Simulation summary

We ran MACE-MPA-0+D3(BJ) (machine-learned potential) on beta-AlGaO3 (C2/m) and found that its volume is 10 Å³ per atom.
When Al2Ga2InSb5 (R3m) is calculated with r2SCAN, the volume is 30 Å³ per atom.
We ran MACE-MPA-0 (machine-learned potential) on zinc silicon nitride (R-3m) and found that its volume is 9 Å³ per atom.
When Al3InSb4 (P-43m) is calculated with PBE, the volume is 32 Å³ per atom.
We ran PET-MAD-S 1.6 (machine-learned potential) on InVO4 (I41/a) and found that its volume is 11 Å³ per atom. Measurements on InVO4 (Cmcm) find a volume of 13.53 Å³/atom (diffraction).
We ran PBE on AlAs2In3P2 (Fmm2) and found that its volume is 26 Å³ per atom.
We ran MACE-MPA-0 (machine-learned potential) on CeCu2Ge2 (I4/mmm) and found that its volume is 18 Å³ per atom.
When C40 NbSi2 (P6222) is calculated with PET-MAD-S 1.6 (machine-learned potential), the volume is 14 Å³ per atom. Measurements on it find a volume of 14.60 Å³/atom (diffraction).
When 4H-carbon is calculated with MACE-MPA-0 (machine-learned potential), the volume is 6 Å³ per atom. Measurements on C (Fd-3m) find a volume of 5.67 Å³/atom (323 K, diffraction).
We ran PET-OMAD-S (machine-learned potential) on Al3As3GaSb (Cm) and found that its volume is 24 Å³ per atom.
When CoFeNi (P2/m) is calculated with MACE-MPA-0 (machine-learned potential), the volume is 11 Å³ per atom.
When Na2ZnS2 (Ibam) is calculated with MACE-MPA-0 (machine-learned potential), the volume is 22 Å³ per atom.
We ran PBEsol on monoclinic lithium metaborate and found that its volume is 9 Å³ per atom. Experimentally, it has a volume of 9.26 Å³/atom (diffraction).
When 4H-tin(IV) sulfide is calculated with PET-OMAD-S+D3(BJ) (machine-learned potential), the volume is 21 Å³ per atom.
We ran MACE-MPA-0 (machine-learned potential) on Ag4Ba2HfO8Zr (P-1) and found that its volume is 19 Å³ per atom.
We ran PBE on C4GeSiSn4 (I-4) and found that its volume is 17 Å³ per atom.
We ran LDA on alpha-quartz SiO2 (P3221) and found that its volume is 11 Å³ per atom. Measurements on SiO2 (P3221) find a volume of 12.54 Å³/atom (diffraction).
We ran PBEsol on Al4AsPSb2 (Pm) and found that its volume is 25 Å³ per atom.
When Hf2HgO6Zn (R3) is calculated with MACE-MPA-0 (machine-learned potential), the volume is 13 Å³ per atom.
When Al6Ga (C2/m) is calculated with PBEsol, the volume is 16 Å³ per atom.
We ran PBEsol on Ir3La (R-3m) and found that its volume is 18 Å³ per atom.
We ran LDA on MnTe2Zn (Pnnm) and found that its volume is 20 Å³ per atom.
When Pb4SeSnTe4 (R3m) is calculated with PBE, the volume is 34 Å³ per atom.
When gold (I4/mmm) is calculated with LDA, the volume is 17 Å³ per atom. Experiment gives Au (Fm-3m) a volume of 16.88 Å³/atom (293 K, diffraction).